DFT results

| Crystal | Space group | Case | Theory | Remark | Result | expt. |
|---|---|---|---|---|---|---|
| intermetallic Ca$_3$In | #225 | - | GGA-PBE | - | mass per unit volume 2.984 g/cm^3; avg. NN distance r$_{NN}$ 3.489 angstrom; lattice parameter a 8.058 angstrom; average of the 8 shortest interatomic distances from the In site 3.489 angstrom | a = 7.86 Å (Fe3Al type (D0_3)) |
| BeSeTeZn | #156 | +0.75% biaxial strain in the (0001) plane | GGA-PBE | - | lowest optical phonon frequency at Γ (imaginary shown as negative) 59.34 1/cm | - |
| InGaAs2 | Fdd2 | - | r²SCAN | - | mass per unit volume 5.446 g/cm^3; avg. NN distance r$_{NN}$ 2.508 angstrom | - |
| beta-N$_2$SZr$_2$ | - | -3% uniaxial strain along [1-100] | HSE06@PBE | - | calculated band gap E$_g$ 1.70 eV | N2SZr2 (P63/mmc): optical gap 2.9 eV (film, nanostructure, 99 nm, ellipsometry) |
| Al$_2$O$_4$Zn spinel | #227 | - | r²SCAN | - | calculated smallest valence-to-conduction band gap at the same k-point 4.778 eV | - |
| CNbOW | #51 | - | SCAN | - | density of states N(E) averaged over approximately E$_F$ ± 0.2 eV 0.479 states/eV per atom | - |
| HfV$_3$Si$_4$ (hafnium vanadium silicide) | #25 | - | PW91 | - | calculated band gap E$_g$ 0.00 eV | - |
| HfZrTi2S8 | Pm | -3.6% biaxial strain in the (001) plane | GW (G0W0@PBE) | doubtful: the step to a band edge, which was taken from another method's bands, may not hold here | calculated smallest valence-to-conduction band gap at the same k-point 0.794 eV | - |
| TaW$_3$Si$_8$ (tantalum tungsten silicide) | #139 | +3% uniaxial strain along [001] | GGA-PBE | - | density of states N(E) averaged over approximately E$_F$ ± 0.4 eV 0.244 states/eV per atom; strain energy per atom 16.09 meV/atom; σ$_{uniaxial}$ (tensile > 0) 12.04 GPa | - |
| ScNbO4 | Cmc21 | - | GGA-PBE | doubtful | CBM effective mass 1.55 m0 | - |
| Cd$_5$HgS$_3$Se$_3$ | #8 | - | MACE-MPA-0 (machine-learned potential) | - | Voigt–Reuss–Hill shear modulus 13.79 GPa; Hill-averaged Young's modulus 37.46 GPa | - |
| Ga5AlN6 | P3m1 | -2.4% biaxial strain in the (10-10) plane | r²SCAN | - | static k value 9.2 | - |